First-principles data

## As5SbSe2Te7 in P3m1
HSEsol results
calculated band gap: 0.20 eV

## orthorhombic AlGa$_2$AsSb$_2$ in Imm2, no. 44, -3% (001) biaxial strain
PET-MAD-S 1.6 (machine-learned potential) results
energy relative to the unstrained structure: 13.75 meV per atom
mean in-plane stress (negative in compression): -2.850 GPa

## LiBiCl4, sheet, -0.75% biaxial strain in its plane
PBE results
E$_{vac}$ − E$_{VBM}$: 7.54 eV

## orthorhombic Zn$_3$MgO$_4$ in Pmm2, no. 25, -1.5% (001) biaxial strain
HSE06@PBE results
calculated E$_g$ (direct): 2.887 eV
lab value: Zn3MgO4 (alloy, P63mc): band gap = 3.83 eV (film, optical absorption)

## monoclinic AlGa$_4$P$_5$ in Cm, no. 8, -1% (001) biaxial strain
GFN1-xTB (tight binding) results
energy relative to the unstrained structure: 1.753 meV per atom
mean in-plane stress (negative in compression): -1.276 GPa

## rhombohedral TaLaBa$_2$O$_6$ in R$\bar{3}$, no. 148, -2% (0001) biaxial strain
PBEsol results
unit-cell edge length a: 6.014 angstrom
cell parameter along the c axis: 15.07 angstrom
mass density: 7.288 g cm⁻³
mean nearest-neighbour distance: 2.162 angstrom
shortest bond length from Ba to its first coordination sphere: 2.654 angstrom
relative change in the (0001) interplanar spacing: 2.505 %

## Hf2ZrCN2 in I4/mmm, -2.4% biaxial strain in the (001) plane
rSCAN results
DOS near E$_F$ (about ±0.2 eV): 0.217 states/eV per atom

## tetragonal SnAg in P4/mmm, no. 123
RPBE results
DOS near E$_F$ (about ±0.2 eV): 0.362 states/eV per atom
mean magnitude of the group velocity on the Fermi surface: 12.02 10⁵ m/s